Calculated properties

We ran DFT (PBE) on PdPtCl8 in Imm2 and found that its formation energy from the elements is -0.32 eV/atom.

When CrMo5Ti2N8 in P3m1 (+3% equibiaxial strain in (0001)) is calculated with DFT (PBE), the unit cell dimension a is 2.935 angstrom, the lattice parameter c is 21.92 angstrom, the theoretical density is 7.512 g/cm3, the average nearest-neighbor distance is 2.160 angstrom, the shortest N–neighbor distance in the first coordination shell is 2.105 angstrom and the longest N–neighbour distance in the first coordination sphere is 2.256 angstrom.

We ran DFT (PBE) on Sn2PbCaO6 in Amm2 (at 8 GPa) and found that its effective mass of electrons is 0.53 mₑ.

When InLi3 in Fm-3m (lattice fixed to that of Li3Cd) is calculated with DFT-LDA, the K0 is 37 GPa.

When SnFe6As in P-6m2 is calculated with revPBE, the net magnetic moment μ is 1.81 Bohr magnetons per atom.

We ran DFT-LDA on GaZnFe6 in P2/m and found that its formation energy from the elements is 0.01 eV/atom.

When Hf3ZrO8 in P2/m is calculated with DFT-LDA, the formation energy from the elements is -3.90 eV/atom.

When Rh2Th in P63/mmc is calculated with PET-OMat-S (machine-learned potential), the average volume per atom is 19.3 Å^3/atom. Experimentally, Rh2Th (P63/mmc) has a volume of 18.09 Å³/atom (diffraction).

When 6H-SiC in P63mc (started as P63mc) is calculated with DFT (PBE), the calculated electronic band gap is 2.02 eV. In the lab, it shows a band gap of 2.86 eV (6H, 300 K).

When ZnCdBr2I2 in Pmm2 is calculated with PBE+D3(BJ), the static k value is 8.0.

When NbMo2CN2 in P-6m2 (+1% biaxial strain in the (11-20) plane, other dimensions held) is calculated with PET-OMat-S (machine-learned potential), the energy relative to the unstrained structure is 5.507 meV atom⁻¹ and the average of the two in-plane principal stresses (tension taken as positive) is 8.152 GPa.

When Al6Ru3Ti in Amm2 (biaxially strained by +2% in the (010) plane, cell otherwise fixed) is calculated with r2SCAN+rVV10, the calculated electronic band gap is 0.00 eV.